Calculated properties

According to r2SCAN+D4, bcc Au has a density of states within about 0.4 eV of the Fermi level of 0.270 states/eV per atom. According to DFT (LDA), a two-dimensional (2D) nanosheet of WSSe [P3̄m1] (3 layers) has a cleavage energy of 0.20 J/m2. At the PET-OMAD-S (machine-learned potential) level, a (112̄0)-oriented RbBa₂PCl₂ surface [P6̄m2] (4.5 Å film) shows a surface energy of 0.33 J/m2. According to hybrid DFT (HSE06), a (100)-oriented GeSc₂S₄ surface [I4̄m2] (7.8 Å film) has a calculated band gap of 1.39 eV. At the r2SCAN+rVV10 level, a neutral Ba vacancy in BaAg₂O₂ [I4₁/amd] (30-atom cell, from the pure elements) shows a formation energy of 7.24 eV. At the DFT (r2SCAN) level, a neutral Al vacancy (site 2 of 3) in HfAl₃ [C2/m] (32-atom cell) shows a mean outward shift of the defect site's first shell of neighbours of -0.023 Å and a largest shift of a host atom of 0.052 Å. According to HSE06@PBE, a neutral Se vacancy (site 3 of 3) in Cd2SSe [P3m1] (36-atom cell) has a calculated widest gap near the Fermi level of 1.686 eV and a calculated gap between filled and empty levels of 1.686 eV. At the rev-vdW-DF2 level, a (110)-oriented ordered In₀.₅Al₀.₅N surface [I4̄2d] (5.0 Å film) shows an ionization potential of 5.21 eV. Experiment gives Co (fcc, Fm-3m) a work function of 5 eV. At the DFT (PBE) level, the (001) surface of Co [Fm-3m] (8.8 Å film) shows a work function of 4.59 eV. In experiments on Rh3Te2 (Cmcm), a = 3.697, b = 12.446, c = 7.694 Å (diffraction, on the paper's own axes). According to DFT (PBEsol), Rh₃Te₂ [Cmcm] (remark: doubtful) has a lattice constant a of 3.696 Å. At the DFT (r2SCAN) level, a neutral Cu-on-Sc antisite defect in ScCuOTe [Pmm2] (32-atom cell, from the pure elements) (remark: doubtful: it includes the strain energy of another functional's geometry) shows a formation energy of 5.84 eV. According to DFT (PBE), a neutral H interstitial in CaPbTe₂ [P4/mmm] (32-atom cell) has a largest shift of a host atom of 0.397 Å.